Computed values

Formula  Symmetry  experiment  Theory  Volume [Å³ per atom]
monoclinic BaBiO3  C2/m  volume = 16.51 Å³/atom (diffraction)  DFT (r2SCAN)  16.6
monoclinic AlGaPSb  Pm  -  PET-OMAD-S (machine-learned potential)  24.1
orthorhombic LiSH  Ama2  volume = 15.90 Å³/atom (diffraction)  SevenNet-l3i5 (machine-learned potential)  16.2
tetragonal Mg5Zn  P4/mmm  -  DFT (r2SCAN)  20.9
orthorhombic In4AlPSb4  Imm2  -  hybrid DFT (HSE06)  31.6
Hf3Mn2Fe  P4/mmm  -  SevenNet-l3i5 (machine-learned potential)  15.9
triclinic Cu4Cd2Si2Te5S3  P1  -  SevenNet-l3i5+D3(BJ) (machine-learned potential)  23.9
Au4Cu4In  I4/m  -  DFT (r2SCAN)  15.6
hexagonal W3Ni2Al3  P-62m  -  DFT (PBEsol)  14.3
Ta3Au  P4/mmm  Ta3Au (Pm-3n): volume = 17.78 Å³/atom (diffraction)  PET-MAD-S 1.6 (machine-learned potential)  17.7
orthorhombic Cs2Pd3S4  Fmmm  Cs2Pd3S4 (C2/m): volume = 25.94 Å³/atom (diffraction)  DFT (PBEsol)  25.9
monoclinic LaSe2  P2_1/c  -  MACE-MPA-0 (machine-learned potential)  26.2
orthorhombic ZrTi2V6Mn3  Immm  -  DFT (r2SCAN)  13.7
monoclinic Y3Ag2Al  C2/m  -  PET-OMAD-S (machine-learned potential)  23.0
tetragonal Cs2PtH4  P4_2/mnm  -  PET-OMAD-S+D3(BJ) (machine-learned potential)  21.2
orthorhombic LaYAg2O2  Imma  -  SevenNet-l3i5 (machine-learned potential)  21.2
CdInPSe  R3m  -  hybrid DFT (HSE06)  27.2
Nb2AgAuIn2  Amm2  -  DFT (r2SCAN)  18.8
triclinic Mg2HfTiP2N2  P-1  -  DFT (r2SCAN)  14.8
monoclinic ScNbO4  C2/m  -  hybrid DFT (HSE06)  13.6
MgTiO3  P-1  MgTiO3 (R-3): volume = 10.25 Å³/atom (diffraction)  rigid-ion Morse (force field)  14.4
CsRb3Sc4S8  R3m  -  MACE-MPA-0 (machine-learned potential)  25.3
AgTeCl2F4  I4/mmm  -  PET-MAD-S 1.6 (machine-learned potential)  23.1
monoclinic Sc2Al3Ge2  C2/m  -  DFT (PBEsol)  17.4
monoclinic CdMgZn4Te6  Cm  -  DFT (r2SCAN)  30.5
1T-NbSe2  P-3m1  NbSe2 (P-6m2): volume = 22.24 Å³/atom (diffraction)  BEEF-vdW  23.2
orthorhombic Al4InP3Sb2  Imm2  -  DFT (r2SCAN)  24.8
B2 YRh  Pm-3m  volume = 19.77 Å³/atom (diffraction)  DFT (r2SCAN)  20.0
Y6LuGaO  F-43m  -  DFT (r2SCAN)  26.2
L10 NiFe  P4/mmm  volume = 11.49 Å³/atom (diffraction)  r2SCAN+rVV10  11.0
tetragonal LaInO  P4/nmm  -  DFT (r2SCAN)  23.9
monoclinic MgAgInSe2S  Cm  -  DFT-LDA  25.2